Simulation summary

compound & symmetry & case & functional & remark & result & observed \\
\hline
orthorhombic SnSSe(110) slab & Imma, #74 & film thickness 5.3 Å & DFT (LDA) & doubtful: it includes the strain energy of another functional's geometry & E$_{surf}$ 0.51 J m-2 & - \\
monoclinic In$_{2}$AlGaAs$_{3}$Sb & Pm, #6 & Hg$_{\mathrm{Al}}$, sublattice concentration 1/4 & DFT-PBEsol & - & substitutional energy 1.05 eV & - \\
PtSe2 & - & neutral Pt vacancy in a sheet, 36-atom cell & DFT-HSE06 & - & computed largest eigenvalue gap in the neighborhood of the Fermi level 1.062 eV; computed ε(lowest unoccupied) − ε(highest occupied) 1.062 eV & - \\
InTe & - & Pb substituting for In in a sheet, 5.56% Pb & DFT-PBE & doubtful: the k-mesh, or the interpolation on it, may be too coarse & E$_{vac}$ − E$_{F}$ 4.45 eV & - \\
monoclinic InGaAlBSb$_{4}$(010) slab & Cm, #8 & film thickness 10.7 Å & DFT (LDA) & - & ionisation energy 4.89 eV & - \\
γ-MoC & P-6m2 & (11-20) surface, 4.4 Å film & DFT-PBEsol & doubtful: it includes the strain energy of another functional's geometry & E$_{surf}$ 3.83 J m-2 & - \\
monoclinic FeTi$_{2}$S$_{4}$(001) slab & C2/m, #12 & film thickness 15.0 Å & DFT (LDA) & doubtful & density of states within about 0.2 eV of the Fermi energy 0.482 states/eV per atom & - \\
cubic TiMo & Pm$\bar{3}$m, #221 & Ta$_{\mathrm{Mo}}$, sublattice concentration 1/16 & DFT-PBEsol & - & density of states within about 0.4 eV of the Fermi energy 1.445 states/eV per atom & - \\
LiAlPI & R3m & Hg substituting for Li, 1 in 7 & DFT (LDA) & - & density of states within about 0.4 eV of the Fermi energy 0.218 states/eV per atom & - \\
fcc cobalt(001) slab & - & film thickness 15.7 Å & DFT-PBEsol & - & density of states within about 0.2 eV of the Fermi energy 1.148 states/eV per atom; spin polarization near the Fermi level -74.22 %; largest local spin magnetic moment μ$_{spin}$ 1.844 Bohr magnetons & - \\
orthorhombic Hf$_{3}$Ge$_{3}$N$_{4}$O$_{6}$ & Amm2, #38 & - & r2SCAN+rVV10 & - & ΔE$_{f}$ -1.87 eV per atom & - \\
cubic NiCoAl(110) slab & F$\bar{4}$3m, #216 & film thickness 3.9 Å & DFT-PBE & - & magnetic moment 0.58 μ_B/atom & - \\
orthorhombic In$_{2}$GaPAs$_{2}$ & Imm2, #44 & - & DFT-PBE & doubtful & G$_{VRH}$ 30.87 GPa; Young's modulus E in the Hill approximation 78.10 GPa; Hill-averaged Poisson ratio 0.265; hardness (Vickers, empirical estimate) 4.661 GPa; speed of sound (longitudinal, polycrystalline) 4.384 km/s; speed of sound (shear waves, polycrystal) 2.479 km/s & - \\
Hf2PtCu & P4/mmm & (110) surface, 9.4 Å film & optB88-vdW & - & density of states within about 0.2 eV of the Fermi energy 0.938 states/eV per atom & - \\
cadmium germanium phosphide chalcopyrite & - & - & SevenNet-l3i5 (machine-learned potential) & - & volume 23.2 Å3/atom & volume 22.15 Å³/atom (diffraction) \\
monoclinic CdZn$_{2}$O$_{3}$ & C2, #5 & - & DFT-PBE & - & shortest interatomic distance 1.998 Å & - \\